First-principles data

## Zn₄AgAuCu (P2/m)
GGA-PBEsol results
density of states within about 0.4 eV of the Fermi level: 0.250 states/eV per atom

## Co₆Ir (P6̄m2), iridium-site iron (FeIr), 25% Fe doping
r²SCAN results
density of states within about 0.4 eV of the Fermi level: 0.864 states/eV per atom
spin polarisation near the Fermi level: -56.47 %
net spin moment of the cell: 47.67 μB
largest spin moment on one atom: 2.893 μB

## YB4 (P4/mbm), Mo substituting for Y, 1 in 8
HSE results
density of states within about 0.4 eV of the Fermi level: 0.124 states/eV per atom

## MoYBa₂O₆ (Fm3̄m), molybdenum-site tin (SnMo), substitution level 1/4
vdW-DF2 results
density of states within about 0.4 eV of the Fermi level: 0.312 states/eV per atom

## SnIn₂AgAu₂ (P4̄m2)
GGA-PBEsol results
density of states within about 0.4 eV of the Fermi level: 0.351 states/eV per atom

## CrW₃B₄ (P1), boron-site selenium (SeB) (site 4 of 4), substitution level 1/16
LDA results
density of states within about 0.4 eV of the Fermi level: 0.457 states/eV per atom

## Rh₇Ru (Fm3̄m)
r²SCAN results
density of states within about 0.4 eV of the Fermi level: 1.268 states/eV per atom

## AlIn₇ (Fm3̄m)
GGA-PBEsol results
remark: doubtful
density of states within about 0.4 eV of the Fermi level: 0.571 states/eV per atom

## Rh₃Ti₂Mg (P4/mmm), rhodium-site nickel (NiRh) (next to 4 Mg, 6 Rh and 4 Ti), substitution level 1/12
HISS results
density of states within about 0.4 eV of the Fermi level: 0.414 states/eV per atom

## Fe5Al2Si (Fmmm), neutral Si-on-Al antisite, 32-atom cell
GGA-PBEsol results
remark: doubtful: the average over energy may be far from the value at the Fermi level itself, and can even change the other way
density of states within about 0.4 eV of the Fermi level: 0.797 states/eV per atom

## Mo₃TiS₇Se (Pm)
LDA results
density of states within about 0.4 eV of the Fermi level: 0.336 states/eV per atom

## OsRuBa₆N₆O (R3)
r2SCAN+D3(BJ) results
remark: doubtful: the cell isn't fully relaxed
density of states within about 0.4 eV of the Fermi level: 0.307 states/eV per atom
spin polarisation near the Fermi level: 78.60 %
largest spin moment on one atom: 0.733 μB
energy of mixing from Ba6Os2N6O and Ba6Ru2N6O in the R-3 structure: -3.225 meV/atom

## A15 PtV₃, platinum-site gallium (Ga_Pt), substitution level 1/8
r²SCAN results
density of states within about 0.4 eV of the Fermi level: 1.052 states/eV per atom

## Zr₅Si₃ (P3̄1m), silicon-site germanium (GeSi), substitution level 1/18
HSEsol results
density of states within about 0.4 eV of the Fermi level: 0.355 states/eV per atom

## AlIn₅As₃Sb₃ (Amm2), neutral vacant indium site (VIn) (5-fold site), 24-atom simulation cell
PBEsol+D3(BJ) results
density of states within about 0.4 eV of the Fermi level: 0.383 states/eV per atom

## NpCuPO (P4/nmm), Y substituting for Np, 1 in 8
GGA-PBEsol results
density of states within about 0.4 eV of the Fermi level: 1.153 states/eV per atom
spin polarisation near the Fermi level: 91.91 %
net spin moment of the cell: 20.63 μB
largest spin moment on one atom: 2.632 μB

## Nb₂TiN₃ (P6̄m2)
r2SCAN+rVV10 results
density of states within about 0.4 eV of the Fermi level: 0.354 states/eV per atom

## Nb2ZnAl3 (P63/mmc), Ni substituting for Zn, 1 in 6
r²SCAN results
density of states within about 0.4 eV of the Fermi level: 0.321 states/eV per atom

## AlGa₃Ni₃Pd (R3)
HISS results
density of states within about 0.4 eV of the Fermi level: 0.246 states/eV per atom

## Al₆Cu₃Ni₂Co (Cmmm), nickel-site platinum (PtNi), substitution level 1/4
GGA-PBEsol results
density of states within about 0.4 eV of the Fermi level: 0.325 states/eV per atom
spin polarisation near the Fermi level: -2.33 %

## V₂Ti (Fd3̄m), titanium-site tungsten (W_Ti), substitution level 1/8
MVS results
density of states within about 0.4 eV of the Fermi level: 2.036 states/eV per atom

## MoP2 (Cmc21), Ag substituting for Mo, 25% Ag
PBEsol+SOC results
density of states within about 0.4 eV of the Fermi level: 0.338 states/eV per atom

## Au₆Pd (P4/mmm), neutral interstitial palladium (Pdᵢ), 28-atom simulation cell
r2SCAN+D3(BJ)-ATM results
density of states within about 0.4 eV of the Fermi level: 0.290 states/eV per atom

## Pd₉ZrHf₂ (P4/mmm), neutral vacant palladium site (VPd) (site 4 of 4), 24-atom simulation cell
SOGGA results
remark: doubtful: the average over energy may be far from the value at the Fermi level itself, and can even change the other way
density of states within about 0.4 eV of the Fermi level: 0.449 states/eV per atom

## MnTiLaB₂ (F222)
r²SCAN results
density of states within about 0.4 eV of the Fermi level: 0.627 states/eV per atom
spin polarisation near the Fermi level: -6.20 %
largest spin moment on one atom: 2.726 μB

## Ba2Mg3Si4 (C2/m)
r²SCAN results
density of states within about 0.4 eV of the Fermi level: 0.254 states/eV per atom

## La₂SrP (Cm), neutral vacant strontium site (VSr), 36-atom simulation cell
HSE results
density of states within about 0.4 eV of the Fermi level: 1.005 states/eV per atom

## FeB (Cmcm)
rev-vdW-DF2 results
density of states within about 0.4 eV of the Fermi level: 0.806 states/eV per atom
spin polarisation near the Fermi level: -52.06 %
largest spin moment on one atom: 1.135 μB
experiment: FeB (Pnma): ordered moment 1.1 μB (for Fe, 4 K, magnetisation)

## Ag₃Au₂ (C2/m)
GGA-PBEsol results
density of states within about 0.4 eV of the Fermi level: 0.263 states/eV per atom

## PtSn₃Zr₂Se₆Te₆ (Cm)
rVV10 results
density of states within about 0.4 eV of the Fermi level: 0.294 states/eV per atom
energy of mixing from ZrPt2Se3Te3 and ZrSn2Se3Te3 in the P3m1 structure: -16.61 meV/atom

## Cu₆CaO₈ (Fm3̄m), copper-site lithium (LiCu), substitution level 1/24
GGA-PBEsol results
density of states within about 0.4 eV of the Fermi level: 0.469 states/eV per atom

## InNiLa (P31m), nickel-site gold (AuNi) (6-fold site), substitution level 1/9
HISS results
density of states within about 0.4 eV of the Fermi level: 0.516 states/eV per atom